Simulation summary

1. PdAuSn8(100) surface in C222, d_slab = 6.6 Å: GGA-PBE surface energy 0.39 J/m2
2. stishovite (SiO2) in P42/mnm: r²SCAN computed band gap 6.51 eV [measured: optical gap = 8.75 eV (single crystal, 290 K, optical absorption threshold)]
3. HfPtSe2Te2 in Pm: PET-MAD-S 1.6 (machine-learned potential) (remark: doubtful: it includes the strain energy of another functional's geometry) formation energy -0.74 eV/atom
4. Cd4S3Te in P3m1, substitutional As on the S site (As_{S}) (site 2 of 3), 1 of 12 replaced: WC (remark: doubtful: it includes the strain energy of another functional's geometry) substitution energy 1.79 eV
5. In2Al3As4Sb in R3m: DFT-LDA (remark: doubtful: the gap is so narrow that the bands may be inverted) hole mass (harmonic mean over directions) 0.121 m_e
6. PbSi2Ge3 in P1: GGA-PBEsol lattice constant a 4.065 Å, lattice constant b 5.836 Å, lattice constant c 7.084 Å, density 5.492 g/cm³, mean distance to the nearest neighbour 2.441 Å, mean distance from Pb to its 4 nearest neighbours 2.676 Å
7. Sn3S2Se4 in Cm, sheet, 1 layer: HSE06@PBE (remark: doubtful) electron affinity 5.13 eV
8. beta-SiC(110) surface, 4.6 Å layer with hydrogen surface passivation: DFT-LDA electron affinity 2.81 eV
9. PbCdTe2 in R3m, nanosheet, 1-layer slab: r2SCAN+D3(BJ) (remark: doubtful) ionization potential 5.61 eV
10. LaYO3 in P21/m, (010) surface, 5.6 Å film: SevenNet-0 (machine-learned potential) surface energy 1.09 J/m2
11. LaNiZnSi in Cmmm, (100) surface, 8.3 Å film: GGA-PBE work function 3.64 eV
12. cubic SrF2(110) surface, d_slab = 10.2 Å: PET-MAD-S 1.6 (machine-learned potential) surface energy 0.67 J/m2 [measured: SrF2 (fluorite, Fm-3m): surface energy = 0.42 J/m² (controlled cleavage)]
13. In5GaAs6(010) surface in Cm, d_slab = 13.0 Å: r²SCAN (remark: doubtful: it includes the strain energy of another functional's geometry) surface energy 0.58 J/m2
14. SrPbZrNbO6 in P2/m: MACE-MPA-0 (machine-learned potential) volume 14.1 Å³/atom
15. Ge(111) surface, 16.4 Å layer with hydrogen surface passivation: GGA-PBE ionization potential 4.29 eV
16. rutile GeO2, substitutional P on the O site (P_{O}), 6.25% P doping: r²SCAN net spin moment of the cell 1 μB, largest spin moment on one atom 0.436 μB
17. h-WO3 in P6/mmm: r²SCAN volume 14.9 Å³/atom [measured: volume = 14.99 Å³/atom (diffraction)]
18. HfTa2C3, (001) slab, ~10 Å thick ({110} of the parent cubic lattice), outermost Ta replaced by Al: GGA-PBE mean distance to the nearest neighbour 2.169 Å, height between the outermost atoms 8.005 Å, distance from a replaced site to the nearest atom of the rest of the film 2.104 Å
19. NaLiY2Se4(010) surface in C2/m, d_slab = 6.1 Å: vdW-DF2 electron affinity 3.24 eV
20. Co2NiSi6(100) surface in Immm, d_slab = 3.8 Å: DFT-LDA (remark: doubtful: it includes the strain energy of another functional's geometry) surface energy 1.95 J/m2
21. PtPdSi2 in P4mm, substitutional Al on the Si site (Al_{Si}) (next to 4 Pd and 2 Pt), 1 of 16 replaced: GGA-PBE density of states within about 0.4 eV of the Fermi level 0.189 states/eV per atom
22. Ta2O5(010) surface in Cmmm, d_slab = 13.0 Å: HSE06@PBE computed smallest direct gap 3.872 eV [measured: bulk Ta2O5 (Amm2): band gap = 4.0 eV (powder, diffuse reflectance)]
23. AlP in I-4m2, Ge substituting for P, under -0.8% of biaxial strain in the (001) plane, 1 in 27: GGA-PBE lattice constant a 3.866 Å, lattice constant c 5.593 Å, mean distance from the doped site to its 4 nearest neighbours 2.456 Å, change in volume per atom 0.673 %
24. Au2O3(010) surface in Fdd2, d_slab = 6.5 Å: GGA-PBE ionization potential 6.56 eV